Simulation summary

vdW-DF2 gives chrome carbide (Cr3C2) (#62) a lattice parameter along the a axis of 5.600 angstrom, a lattice constant b of 2.845 angstrom and a lattice constant c of 11.653 angstrom. In experiments on it, a = 5.533, b = 2.829, c = 11.472 Å (diffraction, on the paper's own axes).